First-principles data

Compound, Symmetry, expt., Method, Remark, Result
BaInSnP2, P-3m1, -, r²SCAN, -, calculated direct band gap 0.24 eV
NaOCN, R3m, volume = 13.93 Å³/atom (diffraction), r²SCAN, -, cell volume per atom 14 Å³ per atom
InTiNbN4, Ima2, -, r²SCAN, -, cell volume per atom 12 Å³ per atom
BiGeSbSe4, R3m, -, r²SCAN+rVV10, -, theoretical density 6.48 g/cm³; energy relative to competing phases 30 meV atom⁻¹; E_coh 3.19 eV per atom
CaHfO3, R3c, -, "at 0 K, r²SCAN", -, maximum rij^S 6.92 pm/V; n³r^S in the optimum orientation 53.4 pm/V; maximum clamped EO figure of merit n³r/εr (εr in the field direction) 2.42 pm/V
KBCl4, Pnma, -, HSE06, -, calculated direct band gap 7.16 eV
Rb2CrO4, Pnma, -, HSE06, -, calculated direct band gap 4.60 eV
Ba3GeTeF5, P-3m1, -, r²SCAN+rVV10, -, heat of formation -3.3 eV per atom
BaAsO2I, Ama2, -, DD-r²SCANH with spin-orbit coupling, -, "DD-r²SCANH direct–fundamental gap difference Eg,dir − Eg 0.22 eV"
ThSe2, Pnma, -, r²SCAN+rVV10, without LO-TO splitting, maximum zone-center phonon frequency (no LO-TO splitting) 204 cm⁻¹
CaPd3PbS2, R-3m, -, r²SCAN, -, heat of formation -0.8 eV per atom
YAgS2, I4_1md, -, r²SCAN, -, theoretical density 4.93 g/cm³; energy relative to competing phases 21 meV atom⁻¹; E_coh 4.77 eV per atom